Crystal; Symmetry; System; Functional; Remark; Result; observed
Mg3CdTe4; P-43m; at 2 GPa; PBEsol; without LO-TO splitting; highest zone-center phonon 283 cm-1; -
ZnCd3SSeTe2; Cm; -; MACE-MPA-0 (machine-learned potential); -; "transverse speed of sound in a polycrystal 1.722 km/s; elastic Debye temperature 184.4 K"; -
NbSnS2Se2; P-3m1; -2.4% equibiaxial strain in (0001); r2SCAN+D3(BJ); -; strain normal to the (0001) plane 1.629 %; -
HgPSeS2; C2/m; with the lattice vectors of ZnPSeS2; PET-OMAD-S+D3(BJ) (machine-learned potential); without LO-TO splitting; highest zone-center phonon 579 cm-1; -
CuAgSn2N2O2; Pm; -; PBEsol; -; formation energy -0.30 eV/atom; -
Pb3PO4F3; P1; -; PBEsol; -; static dielectric constant 16.4; -
La2NiRhGe6; Amm2; -; r²SCAN; -; mean distance from Ni to its 5 nearest neighbours 2.373 Å; -
hafnium monoboride; Cmcm; -; r²SCAN; -; bulk modulus 207 GPa; -
calcium dioxide; C2/c; +3% [010] uniaxial strain; r²SCAN; -; volume 12.5 Å³/atom; -
Cd3In3P3Se2S; Cm; -; HSE06; -; formation energy -0.54 eV/atom; -
Si4GeC3; P-43m; -; HSE06; -; density of states within about 0.4 eV of the Fermi level 0.099 states/eV per atom; -
Si7C; Pm; with the lattice vectors of Ge7C; LDA; -; density of states within about 0.2 eV of the Fermi level 0.062 states/eV per atom; -
delta-tungsten mononitride; P-6m2; -; r²SCAN; -; bulk modulus 400 GPa; bulk modulus = 383 GPa
titanium(II) sulfide; P63/mmc; -3.6% [1-100] uniaxial strain; vdW-DF2; -; volume 16.0 Å³/atom; unstrained TiS (P63/mmc): volume = 15.18 Å³/atom (diffraction)
thortveitite-type scandium digermanate; -; -; PBEsol; -; highest zone-centre vibration of the computed cell 993.0 cm⁻¹; -
zirconium orthogermanate; C2221; -; MGGAC; -; electron effective mass 0.74 m_e; -
germanium(IV) sulfide; I-42d; -; HISS; -; computed band gap 4.34 eV; GeS2 (amorphous): optical gap = 3.07 eV
KH4WNS4; I-4; -; rVV10; -; formation energy -0.65 eV/atom; -
trigonal LN; -; +2.4% [0001] uniaxial strain; QSGW; -; computed band gap 6.25 eV; unstrained LiNbO3 (R3c): band gap = 4.19 eV (ultraviolet reflectivity)
ZnB2GeO6; R-3; -; HSE06; -; volume 8.8 Å³/atom; -
Hf2PbAs3; P-4m2; -; HSE06; -; volume 20.7 Å³/atom; -
YSc2InN4; P4mm; -; r²SCAN; -; volume 12.7 Å³/atom; -
cadmium selenogallate; P-42m; -; PET-OMAD-S+D3(BJ) (machine-learned potential); -; volume 24.2 Å³/atom; CdGa2Se4 (I-4): volume = 25.28 Å³/atom (diffraction)
Zn4SSeTe2; Cm; -; Stillinger-Weber (force field); -; bulk modulus 86 GPa; -
ordered InAs0.75Sb0.25; P-4m2; -; PBEsol; -; computed band gap 0.00 eV; -
In4N2PSb; P3m1; -1% equibiaxial strain in (0001); HSEsol; -; mean in-plane stress, positive in tension -1.487 GPa; -
BaFe2PAs; I4mm; -1.5% [100] uniaxial strain; HSE06; -; density of states within about 0.2 eV of the Fermi level 0.320 states/eV per atom; -
Sc2AsTe; P63/mmc; -; optB88-vdW; -; volume 23.1 Å³/atom; -
Ag2InGaS4; I-4; -; optB88-vdW; doubtful: it includes the strain energy of another functional's geometry; formation energy -0.57 eV/atom; -
LaPtAu2; I4/mmm; -; PBEsol; -; lowest optical phonon at the zone centre (negative if imaginary) 61.50 cm⁻¹; -
Ti7GaN2; Fm-3m; -; SevenNet-0 (machine-learned potential); -; volume 14.3 Å³/atom; -
K2LuGaO4; P2/m; -; r²SCAN; -; electron effective mass 0.35 m_e; -